{"compound": "Y2Si2O7 (yttrium disilicate)", "space_group": "Fd-3m, No. 227", "system": "+0.5% strain applied along the [110] axis", "method": "HSE12s", "computed smallest direct gap [eV]": 7.162}
{"compound": "C5H4N2O2", "space_group": "P21/m, No. 11", "system": "-2% strain applied along the [010] axis", "method": "DD-RSH-CAM", "computed smallest direct gap [eV]": 6.557}
{"compound": "SrPbF6 (strontium hexafluoroplumbate)", "space_group": "R-3, No. 148", "system": "at the lattice parameters of SrSnF6", "method": "GAM", "computed smallest direct gap [eV]": 3.653}
{"compound": "ScZrNO2", "space_group": "Imma, No. 74", "method": "PBEsol0", "computed smallest direct gap [eV]": 1.893, "median energy of the optical transitions [eV]": 7.083}
{"compound": "NaGeP", "space_group": "P63mc, No. 186", "method": "evGW0@r2SCAN", "computed smallest direct gap [eV]": 2.287}
{"compound": "C22H24S2", "space_group": "P-1", "method": "HSEsol", "computed smallest direct gap [eV]": 3.512}
{"compound": "Al4SiC4", "space_group": "P63mc, No. 186", "method": "MS2", "computed smallest direct gap [eV]": 2.018, "experiment": "smallest direct gap = 3.2 eV (hexagonal wurtzite-type Al4SiC4, phase modulated spectroscopic ellipsometry)"}
{"compound": "LaAlPAs", "space_group": "Cm", "method": "MS2", "computed smallest direct gap [eV]": 0.358}